Calculated properties

rutile GeO2 (P42/mnm, no. 136), -0.5% uniaxial strain along [100] by LDA → calculated band gap E_g 1.53 eV [experiment: unstrained GeO2 (rutile, P42/mnm): band gap 4.68 eV (10 K, optical absorption)]
SnIn2Cl4 (C2/m, no. 12) by LDA → calculated band gap E_g 1.95 eV
Zn2HgSnS4 (I-42m, no. 121), -1% biaxial strain in the (001) plane by HSE06 → calculated band gap E_g 1.89 eV
InPt7 (Fm-3m, no. 225) by optB88-vdW → calculated band gap E_g 0.00 eV
Ti3SrO7 (P21/m, no. 11), -1% uniaxial strain along [100] by evGW0@r2SCAN → calculated band gap E_g 4.81 eV
CoLaGe (P4/nmm, no. 129), spins alternating (001) planes by HISS → calculated band gap E_g 0.00 eV
Pb6SSe4Te (Cm, no. 8), at 4.5 GPa by GAM → calculated band gap E_g 0.42 eV
MnO4 (P2/m, no. 10), spins alternating (001) planes by TM → calculated band gap E_g 0.00 eV
Au2Rb2SeS5 (C2, no. 5) by HSE06 → calculated band gap E_g 2.84 eV
WNiSb2 (P63/mmc, no. 194) by SCAN → calculated band gap E_g 0.00 eV
SnHfSe2Te2 (Cm, no. 8), on the lattice of HfTiSe2Te2 by HSE06+D3(BJ) → calculated band gap E_g 0.00 eV
Fe13Ba2O22 (Cmce, no. 64) by AM05 → calculated band gap E_g 0.00 eV
MgO2 (Pa-3) by HSE12s → calculated band gap E_g 7.08 eV [experiment: MgO2 (Pa-3): optical gap 4.41 eV (nanostructure, UV-Vis absorption)]
wurtzite CdTe (P63mc, no. 186), +3% shear strain between [0001] and [11-20] by SCAN+rVV10 → calculated band gap E_g 0.97 eV [experiment: CdTe (P63mc): band gap 1.47 eV (film, UV-Vis absorption)]
FeRbO6I (P312, no. 149), at 5 GPa by HSE06 → calculated band gap E_g 3.18 eV
AlLuH6 (R-3m, no. 166), at 4 GPa by LDA → calculated band gap E_g 1.73 eV
AuCu2Fe (R-3m, no. 166), on the lattice of FePd2Au by r2SCAN → calculated band gap E_g 0.00 eV
Ga3BN3P (Cm, no. 8), on the lattice of Al3BN3P by HSE06 → calculated band gap E_g 0.69 eV
Mo2W2S5Te3 (P3m1, no. 156) by HSE06+D3(BJ) → calculated band gap E_g 0.39 eV
delafossite AgInO2 (R-3m, no. 166), +2.25% shear strain between [1-100] and [11-20] by HSE06 → calculated band gap E_g 1.61 eV [experiment: unstrained AgInO2 (3-layer polytype, R-3m): band gap 2.1 eV (powder, diffuse reflectance)]
Mo4S6TeSe (Pm, no. 6) by rev-vdW-DF2 → calculated band gap E_g 0.52 eV
ZnBe2Se2Te (I-4m2, no. 119) by HSE06 → calculated band gap E_g 2.92 eV
BaSrZrMnO6 (F-43m), spins 120° spiral by HISS → calculated band gap E_g 4.30 eV
VCsCl3 (P63/mmc, no. 194), +1.5% biaxial strain in the (0001) plane by vdW-DF2 (remark: doubtful: the run may have ended in a false, metastable or unconverged electronic or spin state) → calculated band gap E_g 0.00 eV
Mn3Si4 (I4/mmm, no. 139), no spin by PBEsol → calculated band gap E_g 0.00 eV
C14H12N2O4 (P-1, no. 2), -0.8% biaxial strain in the (001) plane by HSE06+D3 → calculated band gap E_g 4.18 eV
Pt2Hf2S3Se5 (P3m1, no. 156), +2% uniaxial strain along [1-100] by GLLB-SC → calculated band gap E_g 0.72 eV
zinc-blende TaC by PBEsol → calculated band gap E_g 0.00 eV
NbHf2GeO8 (Cmmm, no. 65) by PBEsol (remark: doubtful: a missing or small moment may come from starting with too little spin, or none) → calculated band gap E_g 0.00 eV
ordered BaMg0.75Zn0.25 (P4/mmm, no. 123) by HSE06 → calculated band gap E_g 0.00 eV
Pb7SnIr2 (Cm, no. 8), +1.5% biaxial strain in the (001) plane by r2SCAN-L → calculated band gap E_g 0.00 eV
BiLiBa (P63/mmc, no. 194), +1.8% shear strain between [0001] and [1-100] by HSE06 → calculated band gap E_g 1.12 eV